formula & symmetry & case & theory & remark & result & experiment \\
\hline
P2Se & P21/m & -1.5% (001) biaxial strain & LDA & without LO-TO splitting & highest Γ-point phonon frequency 462 cm-1 & - \\
InGeCrF6 & P3 & uniaxially strained by +1.5% along [11-20] & TASK & - & magnetic moment 0.3 μB/atom & - \\
LiAlC & F-43m & - & WC & - & B0 132 GPa & - \\
Ba2SrV2O8 & R-3m & - & PBEsol & - & Debye temperature from elastic constants 345.4 K & - \\
In6WO12 & R-3 & -3% (0001) biaxial strain & r²SCAN & - & total (electronic + ionic) dielectric constant 29 & - \\
Cl & Cmce & at 2 GPa & HSE06+D3 & without LO-TO splitting & highest Γ-point phonon frequency 553 cm-1 & Cl (Cmce) at ambient pressure: highest zone-centre phonon = 539 cm⁻¹ (Raman spectroscopy) \\
TaTiCN & Pmm2 & - & PBEsol & - & lowest optical phonon frequency at Γ (imaginary shown as negative) 133.6 cm-1 & - \\
Al2NP & P3m1 & +0.8% (11-20) biaxial strain & PBEsol & - & lowest optical phonon frequency at Γ (imaginary shown as negative) 146.2 cm-1 & - \\
VGe2 (vanadium digermanide) & I4/mmm & [001], [110] shear strain component = +1.8% & HSE06 & - & lowest optical phonon frequency at Γ (imaginary shown as negative) 169.5 cm-1 & - \\
B11 TiAg & - & - & PBEsol & - & directionally averaged bare plasma frequency 4.295 eV; ħω_p,ab 4.657 eV; unscreened plasma frequency along c 3.460 eV; orientationally averaged ρλ figure of merit 17.58 10⁻¹⁶ Ω m²; basal-plane ρλ 16.55 10⁻¹⁶ Ω m²; ρ × λ parallel to the c axis 20.09 10⁻¹⁶ Ω m² & - \\
HfPdSi & P-6m2 & - & PBEsol & - & orientationally averaged ρλ figure of merit 14.45 10⁻¹⁶ Ω m²; basal-plane ρλ 19.40 10⁻¹⁶ Ω m²; ρ × λ parallel to the c axis 9.565 10⁻¹⁶ Ω m²; isotropic Poisson ratio (VRH) 0.298; isotropic aggregate VP 5.133 km/s; aggregate shear-wave velocity VS 2.751 km/s & - \\
Ag2GaAlO4 & I-4 & - & GAM & - & formation energy per atom -1.4 eV atom⁻¹ & - \\